Calculated properties

| Formula | Space group | Case | Functional | Remark | Result | experiment |
|---|---|---|---|---|---|---|
| BClBrI | P21/m | -1% biaxial strain in the (010) plane | GW (G₀W₀@HSE06) | - | theoretical band gap 6.54 eV | - |
| FeCo5Pd | #160 | ε_[11-20] = -0.8%, uniaxial | PET-OMat-S (machine-learned potential) | - | energy relative to the unstrained cell 0.455 meV/atom; uniaxial stress, positive in tension -1.628 GPa | - |
| TbCuC2 | #38 | - | SevenNet-0 (machine-learned potential) | - | bulk modulus 120 GPa | - |
| In3As2Sb | Immm | - | DFT-PBEsol | - | formation energy -0.03 eV per atom | - |
| Ba2TiSnO6 | #123 | - | DFT-r2SCAN | - | lattice constant a 4.074 Å; lattice constant c 8.114 Å; density 6.624 g/cm³; mean distance to the nearest neighbour 2.172 Å | - |
| C8H8N2O2 | #15 | under an applied pressure of 1.5 GPa | GW (G₀W₀@PBE) | - | theoretical band gap 3.87 eV | - |
| double perovskite LiLa2RuO6 | - | - | DFT-r2SCAN | - | magnetic moment 0.30 μB per atom | - |
| InGaSSe | R3m | +0.8% biaxial strain in the (0001) plane | rVV10 | - | volume 26.6 Å³ per atom | - |
| RbLiAgF6 | #163 | - | mBEEF | doubtful: the average over energy may be far from the value at the Fermi level itself, and can even change the other way | density of states within about 0.4 eV of the Fermi level 0.606 states/eV per atom | - |
| Fe3PtPdNi7 | #47 | - | PBEsol+DMFT | - | largest lasting moment of a d shell in the paramagnet 2.642 μB; largest instantaneous moment of a d shell 2.833 μB | - |
| ScPd6Ge2 | #189 | - | DFT-r2SCAN | - | density of states within about 0.2 eV of the Fermi level 0.257 states/eV per atom; shear modulus (Hill average) 41.06 GPa; Young's modulus (Hill average) 112.8 GPa; elastic constant C11 224.5 GPa; elastic constant C12 151.4 GPa; elastic constant C13 121.8 GPa | - |
| SrMgAl4 | #216 | - | DFT-PBEsol | - | lowest optical phonon at the zone centre (negative if imaginary) 138.9 cm⁻¹ | - |
| C12H8AuN5O3 | C2 | -1.5% biaxial strain in the (001) plane | HSE06+D3(BJ) | doubtful | hole mass (harmonic mean over directions) 1.921 m_e | - |
| PbZn3SSe3 | #25 | - | DFT-r2SCAN | doubtful | hole mass (harmonic mean over directions) 0.707 m_e | - |
| BaSn2O3 | #15 | - | DFT-HSE06 | - | formation energy -1.85 eV per atom | - |
| W2VSnSe8 | #156 | - | TM | - | density of states within about 0.4 eV of the Fermi level 0.476 states/eV per atom; spin polarisation near the Fermi level 30.31 %; largest spin moment on one atom 1.291 μB | - |
| Cs3PSeS2 | Cm | Cm order with 33% unlike pairs | DFT-r2SCAN | - | formation energy -1.10 eV per atom | - |
| Rb2VBr5 | #107 | ε_[001] = -2.4%, uniaxial | DFT-r2SCAN | - | volume 36.4 Å³ per atom | - |
| Y6NbSe12 | R-3 | - | DFT-PBEsol | - | density of states within about 0.4 eV of the Fermi level 0.457 states/eV per atom | - |
| C7H7Cl2CuN7 | P-1 | - | r²SCAN+D3(BJ) | - | volume 11.8 Å³ per atom | volume 12.40 Å³/atom (173 K, diffraction) |
| AuVS2 | #166 | under an applied pressure of 20 GPa | AM05 | - | density of states within about 0.2 eV of the Fermi level 0.368 states/eV per atom; mean Fermi velocity 4.123 10⁵ m/s | - |
| Li4OBr2 | #139 | - | r²SCANh | - | theoretical smallest direct gap 6.402 eV | - |
| trigonal iron thiogallate | - | magnetic moments reversed on every other (0001) plane | DFT-HSE06 | - | magnetic moment 0.00 μB per atom | - |
| ZrVO4 | P2/c | no spin | DFT-PBEsol | - | theoretical band gap 0.00 eV | - |